Task: estimate the r²SCAN+rVV10 result for La2SnS5 (space group Pbam).
Answer: magnetic moment per atom 0.00 μ_B/atom

Task: estimate the r²SCAN+rVV10 result for ZnAuCa (space group Pnma, no. 62).
Answer: density ρ 8.08 g/cc, energy relative to the most stable decomposition products -35 meV/atom, cohesive energy E_c 3.21 eV/atom and Fermi-level density of states 0.53 per eV per atom

Task: estimate the r2SCAN meta-GGA result for HgPdBa2 (space group Amm2, no. 38).
Answer: computed electronic band gap 0.00 eV

Q: What does PET-OMAD give for AgLiB2 (space group R3m, no. 160) (temperature: 800)?
A: The mean CLTE, 300 K to 800 K (MD, universal potential) is 18.9 ppm/°C and the axial CTE anisotropy α_max − α_min (300–800 K, universal MLIP MD) is 32.8 ppm/°C.

Task: estimate the HSE06 hybrid DFT result for Na2TiSi2O7·2H2O (space group C2, no. 5).
Answer: computed lowest direct bandgap 5.52 eV

Q: What does r²SCAN+rVV10 give for CdNO3Br (space group P1, no. 1)?
A: The computed electronic band gap is 3.30 eV.

Task: estimate the HSE06 hybrid DFT result for GeSi2O6 (space group C2, no. 5).
Answer: computed lowest direct bandgap 6.98 eV

Q: What does r²SCAN, from the Fermi surface give for CuZrSiAs (space group P4/nmm, no. 129)?
A: The directionally averaged Drude plasma energy is 3.34 eV.

Q: What does r2SCAN meta-GGA give for MoCoN2 (space group P-6m2, no. 187)?
A: The density ρ is 7.87 g/cc, the energy relative to the most stable decomposition products is 128 meV/atom, the cohesive energy E_c is 5.21 eV/atom and the Fermi-level density of states is 0.12 per eV per atom.

Task: estimate the DD-r²SCANH with spin-orbit coupling result for sulvanite-type NbCu3S4.
Answer: bandgap difference (lowest direct − fundamental, DD-r2SCANH) 0.51 eV

Q: What does GGA-PBE give for GaMg2Li (space group Fm-3m, no. 225) (wavelength: 250, thickness: 10)?
A: The C* (CIE L*C*h) is 2, the fraction of incident solar radiation absorbed by a flat surface is 28 %, the light transmittance τ_v for a 10-nm-thick layer is 9 % and the spectral width of the hyperbolic region is 0.00 eV.

Task: estimate the Boltzmann equation in PET-MAD, on a structure that the potential relaxed and DFT didn't result for SnTiO4 (space group Pnc2, no. 30) (temperature: 300).
Answer: MLIP-BTE ⟨κ_lat⟩ at room temperature 11.86 W/(m·K), lattice contribution to the thermal conductivity at room temperature, maximum over all directions (Boltzmann transport, machine-learnt potential) 14.10 W/(m·K), κ_L along the lowest-κ direction at room temperature (MLIP, BTE) 9.71 W/(m·K), ratio of maximum to minimum directional lattice thermal conductivity at room temperature from the Boltzmann transport equation with a machine learning interatomic potential 1.45, Tr(κ_L)/3 of the isotope-pure crystal at room temperature from the phonon Boltzmann equation with an ML interatomic potential 12.07 W/(m·K) and average phonon broadening relative to mode frequency at room temperature from the BTE with a machine-learning force field 1.2 %

Task: estimate the r2SCAN meta-GGA result for SnV3 (space group Cmcm, no. 63).
Answer: E_f -0.10 eV/atom
In experiments on SnV3 (cubic, Pm-3n), the formation enthalpy is -66.9 kJ/mol (298 K).

Task: estimate the r2SCAN meta-GGA result for AlTi2ScC (space group P4/mbm, no. 127).
Answer: Allen–Dynes logarithmic average frequency 24.7 meV, λ_L (clean limit, r2SCAN) 75 nm, coherence length ξ of the defect-free superconductor calculated with the r2SCAN functional 2226 nm and twice the first moment of the Eliashberg function α²F(ω) in r2SCAN 354 meV²

Q: What does r²SCAN with independent particles and r²SCAN's gap, where absorption reaches 1 per μm give for zinc blende GaP (space group F-43m, no. 216) (remark: by direct transitions alone, 0.58 eV above the indirect gap)?
A: The photon energy at which the absorption coefficient reaches 1 μm⁻¹ is 2.42 eV.

Task: estimate the r2SCAN meta-GGA result for Cu2YbGe2 (space group I4/mmm, no. 139).
Answer: resistivity ρ at 300 K 10.0 μΩ cm
In experiments on it, the resistivity is 20 μΩ cm (polycrystal, 295 K).